First-principles data

formula & symmetry & method & remark & result & measured \\
\hline
MgHgCd2Se4 & I-42m, no. 121 & r2SCAN+rVV10 & - & lattice contribution to the thermal conductivity along a at 300 K (Boltzmann transport, r2SCAN functional) 1.39 W m⁻¹ K⁻¹; lattice contribution to the thermal conductivity along b at 300 K (Boltzmann transport, r2SCAN meta-GGA) 1.39 W m⁻¹ K⁻¹; lattice thermal conductivity along the c axis at 300 K (BTE, r2SCAN) 1.32 W m⁻¹ K⁻¹; Λ50 at 300 K (phonon BTE, r2SCAN) 44.1 nm; isotope-pure κph at T = 300 K, averaged over directions (BTE, r2SCAN) 1.38 W m⁻¹ K⁻¹; 4ph scattering rate Γ_4ph normalised by the total rate for heat-carrying modes at 300 K (BTE with r2SCAN force constants) 37.6 % & - \\
AgZn2GaSe4 & I-42m, no. 121 & r2SCAN & - & lattice contribution to the thermal conductivity along a at 300 K (Boltzmann transport, r2SCAN functional) 3.20 W m⁻¹ K⁻¹; lattice contribution to the thermal conductivity along b at 300 K (Boltzmann transport, r2SCAN meta-GGA) 3.20 W m⁻¹ K⁻¹; lattice thermal conductivity along the c axis at 300 K (BTE, r2SCAN) 3.01 W m⁻¹ K⁻¹; Λ50 at 300 K (phonon BTE, r2SCAN) 68.1 nm; isotope-pure κph at T = 300 K, averaged over directions (BTE, r2SCAN) 3.18 W m⁻¹ K⁻¹; 4ph scattering rate Γ_4ph normalised by the total rate for heat-carrying modes at 300 K (BTE with r2SCAN force constants) 20.8 % & - \\
ScSbTe3 & Pnma, no. 62 & r2SCAN+rVV10 & - & lattice contribution to the thermal conductivity along a at 300 K (Boltzmann transport, r2SCAN functional) 0.78 W m⁻¹ K⁻¹; lattice contribution to the thermal conductivity along b at 300 K (Boltzmann transport, r2SCAN meta-GGA) 2.17 W m⁻¹ K⁻¹; lattice thermal conductivity along the c axis at 300 K (BTE, r2SCAN) 0.44 W m⁻¹ K⁻¹; Λ50 at 300 K (phonon BTE, r2SCAN) 13.7 nm; isotope-pure κph at T = 300 K, averaged over directions (BTE, r2SCAN) 1.14 W m⁻¹ K⁻¹; 4ph scattering rate Γ_4ph normalised by the total rate for heat-carrying modes at 300 K (BTE with r2SCAN force constants) 12.8 % & - \\
K4Sr28Sn11Bi28 & P-4, no. 81 & r2SCAN+rVV10 & - & lattice contribution to the thermal conductivity along a at 300 K (Boltzmann transport, r2SCAN functional) 0.26 W m⁻¹ K⁻¹; lattice contribution to the thermal conductivity along b at 300 K (Boltzmann transport, r2SCAN meta-GGA) 0.26 W m⁻¹ K⁻¹; lattice thermal conductivity along the c axis at 300 K (BTE, r2SCAN) 0.28 W m⁻¹ K⁻¹; Λ50 at 300 K (phonon BTE, r2SCAN) 20.8 nm; isotope-pure κph at T = 300 K, averaged over directions (BTE, r2SCAN) 0.27 W m⁻¹ K⁻¹; 4ph scattering rate Γ_4ph normalised by the total rate for heat-carrying modes at 300 K (BTE with r2SCAN force constants) 10.4 % & - \\
Cs4Hg3Zn3Ge2Se12 & C2/c, no. 15 & r2SCAN & - & lattice contribution to the thermal conductivity along a at 300 K (Boltzmann transport, r2SCAN functional) 0.33 W m⁻¹ K⁻¹; lattice contribution to the thermal conductivity along b at 300 K (Boltzmann transport, r2SCAN meta-GGA) 0.33 W m⁻¹ K⁻¹; lattice thermal conductivity along the c axis at 300 K (BTE, r2SCAN) 0.23 W m⁻¹ K⁻¹; Λ50 at 300 K (phonon BTE, r2SCAN) 22.2 nm; isotope-pure κph at T = 300 K, averaged over directions (BTE, r2SCAN) 0.30 W m⁻¹ K⁻¹; 4ph scattering rate Γ_4ph normalised by the total rate for heat-carrying modes at 300 K (BTE with r2SCAN force constants) 21.6 % & - \\
BeCdGe2P4 & I-4, no. 82 & r2SCAN & - & lattice contribution to the thermal conductivity along a at 300 K (Boltzmann transport, r2SCAN functional) 21.45 W m⁻¹ K⁻¹; lattice contribution to the thermal conductivity along b at 300 K (Boltzmann transport, r2SCAN meta-GGA) 21.45 W m⁻¹ K⁻¹; lattice thermal conductivity along the c axis at 300 K (BTE, r2SCAN) 17.59 W m⁻¹ K⁻¹; Λ50 at 300 K (phonon BTE, r2SCAN) 398.9 nm; isotope-pure κph at T = 300 K, averaged over directions (BTE, r2SCAN) 21.83 W m⁻¹ K⁻¹; 4ph scattering rate Γ_4ph normalised by the total rate for heat-carrying modes at 300 K (BTE with r2SCAN force constants) 6.4 % & - \\
Ag2ZnGeTe4 & Pc, no. 7 & r2SCAN+rVV10 & - & lattice contribution to the thermal conductivity along a at 300 K (Boltzmann transport, r2SCAN functional) 1.05 W m⁻¹ K⁻¹; lattice contribution to the thermal conductivity along b at 300 K (Boltzmann transport, r2SCAN meta-GGA) 0.85 W m⁻¹ K⁻¹; lattice thermal conductivity along the c axis at 300 K (BTE, r2SCAN) 0.80 W m⁻¹ K⁻¹; Λ50 at 300 K (phonon BTE, r2SCAN) 52.0 nm; isotope-pure κph at T = 300 K, averaged over directions (BTE, r2SCAN) 0.91 W m⁻¹ K⁻¹; 4ph scattering rate Γ_4ph normalised by the total rate for heat-carrying modes at 300 K (BTE with r2SCAN force constants) 18.7 % & - \\
CsSnBi & P-4m2, no. 115 & r2SCAN & - & lattice contribution to the thermal conductivity along a at 300 K (Boltzmann transport, r2SCAN functional) 0.22 W m⁻¹ K⁻¹; lattice contribution to the thermal conductivity along b at 300 K (Boltzmann transport, r2SCAN meta-GGA) 0.22 W m⁻¹ K⁻¹; lattice thermal conductivity along the c axis at 300 K (BTE, r2SCAN) 0.20 W m⁻¹ K⁻¹; Λ50 at 300 K (phonon BTE, r2SCAN) 14.4 nm; isotope-pure κph at T = 300 K, averaged over directions (BTE, r2SCAN) 0.21 W m⁻¹ K⁻¹; 4ph scattering rate Γ_4ph normalised by the total rate for heat-carrying modes at 300 K (BTE with r2SCAN force constants) 11.6 % & - \\
AlTaO4 & Pbcn & r2SCAN & - & lattice contribution to the thermal conductivity along a at 300 K (Boltzmann transport, r2SCAN functional) 14.09 W m⁻¹ K⁻¹; lattice contribution to the thermal conductivity along b at 300 K (Boltzmann transport, r2SCAN meta-GGA) 6.89 W m⁻¹ K⁻¹; lattice thermal conductivity along the c axis at 300 K (BTE, r2SCAN) 12.61 W m⁻¹ K⁻¹; Λ50 at 300 K (phonon BTE, r2SCAN) 48.0 nm; isotope-pure κph at T = 300 K, averaged over directions (BTE, r2SCAN) 11.24 W m⁻¹ K⁻¹; 4ph scattering rate Γ_4ph normalised by the total rate for heat-carrying modes at 300 K (BTE with r2SCAN force constants) 4.6 % & AlTaO4 (C2/m): thermal conductivity = 3.9 W/(m K) (polycrystal, 94.5% dense, 298 K, laser flash with DSC heat capacity) \\
Nd2PdPtO5 & P42/m, no. 84 & r2SCAN & - & lattice contribution to the thermal conductivity along a at 300 K (Boltzmann transport, r2SCAN functional) 5.37 W m⁻¹ K⁻¹; lattice contribution to the thermal conductivity along b at 300 K (Boltzmann transport, r2SCAN meta-GGA) 5.37 W m⁻¹ K⁻¹; lattice thermal conductivity along the c axis at 300 K (BTE, r2SCAN) 8.26 W m⁻¹ K⁻¹; Λ50 at 300 K (phonon BTE, r2SCAN) 59.8 nm; isotope-pure κph at T = 300 K, averaged over directions (BTE, r2SCAN) 6.50 W m⁻¹ K⁻¹; 4ph scattering rate Γ_4ph normalised by the total rate for heat-carrying modes at 300 K (BTE with r2SCAN force constants) 3.9 % & - \\
beta-PtI2 & P21/c & r2SCAN+rVV10 & - & lattice contribution to the thermal conductivity along a at 300 K (Boltzmann transport, r2SCAN functional) 0.93 W m⁻¹ K⁻¹; lattice contribution to the thermal conductivity along b at 300 K (Boltzmann transport, r2SCAN meta-GGA) 1.42 W m⁻¹ K⁻¹; lattice thermal conductivity along the c axis at 300 K (BTE, r2SCAN) 1.99 W m⁻¹ K⁻¹; Λ50 at 300 K (phonon BTE, r2SCAN) 28.3 nm; isotope-pure κph at T = 300 K, averaged over directions (BTE, r2SCAN) 1.43 W m⁻¹ K⁻¹; 4ph scattering rate Γ_4ph normalised by the total rate for heat-carrying modes at 300 K (BTE with r2SCAN force constants) 9.7 % & - \\
Li2CuVS4 & Pma2, no. 28 & r2SCAN & - & lattice contribution to the thermal conductivity along a at 300 K (Boltzmann transport, r2SCAN functional) 2.75 W m⁻¹ K⁻¹; lattice contribution to the thermal conductivity along b at 300 K (Boltzmann transport, r2SCAN meta-GGA) 2.35 W m⁻¹ K⁻¹; lattice thermal conductivity along the c axis at 300 K (BTE, r2SCAN) 1.76 W m⁻¹ K⁻¹; Λ50 at 300 K (phonon BTE, r2SCAN) 41.7 nm; isotope-pure κph at T = 300 K, averaged over directions (BTE, r2SCAN) 2.30 W m⁻¹ K⁻¹; 4ph scattering rate Γ_4ph normalised by the total rate for heat-carrying modes at 300 K (BTE with r2SCAN force constants) 25.3 % & - \\
ZrCoSb & P63mc, no. 186 & r2SCAN & without scattering by electrons; metallic, and in good metals electrons carry most of the heat; the lattice part leaves out scattering by electrons, so may be too high & lattice contribution to the thermal conductivity along a at 300 K (Boltzmann transport, r2SCAN functional) 9.64 W m⁻¹ K⁻¹; lattice contribution to the thermal conductivity along b at 300 K (Boltzmann transport, r2SCAN meta-GGA) 9.64 W m⁻¹ K⁻¹; lattice thermal conductivity along the c axis at 300 K (BTE, r2SCAN) 11.33 W m⁻¹ K⁻¹; isotope-pure κph at T = 300 K, averaged over directions (BTE, r2SCAN) 10.41 W m⁻¹ K⁻¹; κL along the highest-κ direction at 300 K (r2SCAN, BTE) 11.33 W m⁻¹ K⁻¹ & ZrCoSb (F-43m): thermal conductivity = 21 W/(m K) (polycrystal, 300 K); ZrCoSb (half-Heusler, F-43m): thermal conductivity = 12.6 W/(m K) (polycrystal, 323 K, lattice part) \\
wolframite-type scandium niobate & P2/c, no. 13 & r2SCAN & - & lattice contribution to the thermal conductivity along a at 300 K (Boltzmann transport, r2SCAN functional) 8.79 W m⁻¹ K⁻¹; lattice contribution to the thermal conductivity along b at 300 K (Boltzmann transport, r2SCAN meta-GGA) 5.70 W m⁻¹ K⁻¹; lattice thermal conductivity along the c axis at 300 K (BTE, r2SCAN) 10.46 W m⁻¹ K⁻¹; Λ50 at 300 K (phonon BTE, r2SCAN) 22.8 nm; isotope-pure κph at T = 300 K, averaged over directions (BTE, r2SCAN) 8.32 W m⁻¹ K⁻¹; 4ph scattering rate Γ_4ph normalised by the total rate for heat-carrying modes at 300 K (BTE with r2SCAN force constants) 3.7 % & - \\
Cu2CdSiTe2S2 & C2, no. 5 & r2SCAN & - & lattice contribution to the thermal conductivity along a at 300 K (Boltzmann transport, r2SCAN functional) 3.58 W m⁻¹ K⁻¹; lattice contribution to the thermal conductivity along b at 300 K (Boltzmann transport, r2SCAN meta-GGA) 3.89 W m⁻¹ K⁻¹; lattice thermal conductivity along the c axis at 300 K (BTE, r2SCAN) 3.85 W m⁻¹ K⁻¹; Λ50 at 300 K (phonon BTE, r2SCAN) 133.7 nm; isotope-pure κph at T = 300 K, averaged over directions (BTE, r2SCAN) 3.78 W m⁻¹ K⁻¹; 4ph scattering rate Γ_4ph normalised by the total rate for heat-carrying modes at 300 K (BTE with r2SCAN force constants) 13.8 % & - \\
CsVN2 & C2/c, no. 15 & r2SCAN & - & lattice contribution to the thermal conductivity along a at 300 K (Boltzmann transport, r2SCAN functional) 4.59 W m⁻¹ K⁻¹; lattice contribution to the thermal conductivity along b at 300 K (Boltzmann transport, r2SCAN meta-GGA) 1.02 W m⁻¹ K⁻¹; lattice thermal conductivity along the c axis at 300 K (BTE, r2SCAN) 30.29 W m⁻¹ K⁻¹; Λ50 at 300 K (phonon BTE, r2SCAN) 19.2 nm; isotope-pure κph at T = 300 K, averaged over directions (BTE, r2SCAN) 10.79 W m⁻¹ K⁻¹; 4ph scattering rate Γ_4ph normalised by the total rate for heat-carrying modes at 300 K (BTE with r2SCAN force constants) 21.3 % & - \\
KAl3SnP4 & P3m1, no. 156 & r2SCAN+rVV10 & - & lattice contribution to the thermal conductivity along a at 300 K (Boltzmann transport, r2SCAN functional) 15.26 W m⁻¹ K⁻¹; lattice contribution to the thermal conductivity along b at 300 K (Boltzmann transport, r2SCAN meta-GGA) 15.26 W m⁻¹ K⁻¹; lattice thermal conductivity along the c axis at 300 K (BTE, r2SCAN) 1.14 W m⁻¹ K⁻¹; Λ50 at 300 K (phonon BTE, r2SCAN) 31.4 nm; isotope-pure κph at T = 300 K, averaged over directions (BTE, r2SCAN) 10.76 W m⁻¹ K⁻¹; 4ph scattering rate Γ_4ph normalised by the total rate for heat-carrying modes at 300 K (BTE with r2SCAN force constants) 11.5 % & - \\
Al4C2SeS & I-4, no. 82 & r2SCAN & - & lattice contribution to the thermal conductivity along a at 300 K (Boltzmann transport, r2SCAN functional) 32.61 W m⁻¹ K⁻¹; lattice contribution to the thermal conductivity along b at 300 K (Boltzmann transport, r2SCAN meta-GGA) 32.61 W m⁻¹ K⁻¹; lattice thermal conductivity along the c axis at 300 K (BTE, r2SCAN) 34.96 W m⁻¹ K⁻¹; Λ50 at 300 K (phonon BTE, r2SCAN) 160.4 nm; isotope-pure κph at T = 300 K, averaged over directions (BTE, r2SCAN) 35.89 W m⁻¹ K⁻¹; 4ph scattering rate Γ_4ph normalised by the total rate for heat-carrying modes at 300 K (BTE with r2SCAN force constants) 3.6 % & - \\
Ba3Zr2O7 & I4/mmm, no. 139 & r2SCAN & - & lattice contribution to the thermal conductivity along a at 300 K (Boltzmann transport, r2SCAN functional) 3.71 W m⁻¹ K⁻¹; lattice contribution to the thermal conductivity along b at 300 K (Boltzmann transport, r2SCAN meta-GGA) 3.71 W m⁻¹ K⁻¹; lattice thermal conductivity along the c axis at 300 K (BTE, r2SCAN) 1.97 W m⁻¹ K⁻¹; Λ50 at 300 K (phonon BTE, r2SCAN) 3.9 nm; isotope-pure κph at T = 300 K, averaged over directions (BTE, r2SCAN) 3.14 W m⁻¹ K⁻¹; 4ph scattering rate Γ_4ph normalised by the total rate for heat-carrying modes at 300 K (BTE with r2SCAN force constants) 21.0 % & - \\
SrSc2Se4 & P2/m & r2SCAN+rVV10 & - & lattice contribution to the thermal conductivity along a at 300 K (Boltzmann transport, r2SCAN functional) 4.43 W m⁻¹ K⁻¹; lattice contribution to the thermal conductivity along b at 300 K (Boltzmann transport, r2SCAN meta-GGA) 5.64 W m⁻¹ K⁻¹; lattice thermal conductivity along the c axis at 300 K (BTE, r2SCAN) 3.12 W m⁻¹ K⁻¹; Λ50 at 300 K (phonon BTE, r2SCAN) 20.9 nm; isotope-pure κph at T = 300 K, averaged over directions (BTE, r2SCAN) 4.37 W m⁻¹ K⁻¹; 4ph scattering rate Γ_4ph normalised by the total rate for heat-carrying modes at 300 K (BTE with r2SCAN force constants) 4.9 % & - \\
BaSnGeSbAs & R3m & r2SCAN & - & lattice contribution to the thermal conductivity along a at 300 K (Boltzmann transport, r2SCAN functional) 2.60 W m⁻¹ K⁻¹; lattice contribution to the thermal conductivity along b at 300 K (Boltzmann transport, r2SCAN meta-GGA) 2.60 W m⁻¹ K⁻¹; lattice thermal conductivity along the c axis at 300 K (BTE, r2SCAN) 1.19 W m⁻¹ K⁻¹; Λ50 at 300 K (phonon BTE, r2SCAN) 17.2 nm; isotope-pure κph at T = 300 K, averaged over directions (BTE, r2SCAN) 2.15 W m⁻¹ K⁻¹; 4ph scattering rate Γ_4ph normalised by the total rate for heat-carrying modes at 300 K (BTE with r2SCAN force constants) 11.2 % & - \\
Mg2HgS3 & Fdd2 & r2SCAN & - & lattice contribution to the thermal conductivity along a at 300 K (Boltzmann transport, r2SCAN functional) 1.66 W m⁻¹ K⁻¹; lattice contribution to the thermal conductivity along b at 300 K (Boltzmann transport, r2SCAN meta-GGA) 1.73 W m⁻¹ K⁻¹; lattice thermal conductivity along the c axis at 300 K (BTE, r2SCAN) 1.71 W m⁻¹ K⁻¹; Λ50 at 300 K (phonon BTE, r2SCAN) 17.4 nm; isotope-pure κph at T = 300 K, averaged over directions (BTE, r2SCAN) 1.73 W m⁻¹ K⁻¹; 4ph scattering rate Γ_4ph normalised by the total rate for heat-carrying modes at 300 K (BTE with r2SCAN force constants) 24.3 % & - \\
La4O4S3 & Amm2, no. 38 & r2SCAN & - & lattice contribution to the thermal conductivity along a at 300 K (Boltzmann transport, r2SCAN functional) 6.23 W m⁻¹ K⁻¹; lattice contribution to the thermal conductivity along b at 300 K (Boltzmann transport, r2SCAN meta-GGA) 7.74 W m⁻¹ K⁻¹; lattice thermal conductivity along the c axis at 300 K (BTE, r2SCAN) 3.58 W m⁻¹ K⁻¹; Λ50 at 300 K (phonon BTE, r2SCAN) 40.7 nm; isotope-pure κph at T = 300 K, averaged over directions (BTE, r2SCAN) 5.86 W m⁻¹ K⁻¹; 4ph scattering rate Γ_4ph normalised by the total rate for heat-carrying modes at 300 K (BTE with r2SCAN force constants) 4.4 % & - \\
AgHg2GaTe4 & I-4, no. 82 & r2SCAN+rVV10 & without scattering by electrons & lattice contribution to the thermal conductivity along a at 300 K (Boltzmann transport, r2SCAN functional) 0.63 W m⁻¹ K⁻¹; lattice contribution to the thermal conductivity along b at 300 K (Boltzmann transport, r2SCAN meta-GGA) 0.63 W m⁻¹ K⁻¹; lattice thermal conductivity along the c axis at 300 K (BTE, r2SCAN) 0.55 W m⁻¹ K⁻¹; isotope-pure κph at T = 300 K, averaged over directions (BTE, r2SCAN) 0.61 W m⁻¹ K⁻¹; κL along the highest-κ direction at 300 K (r2SCAN, BTE) 0.63 W m⁻¹ K⁻¹ & - \\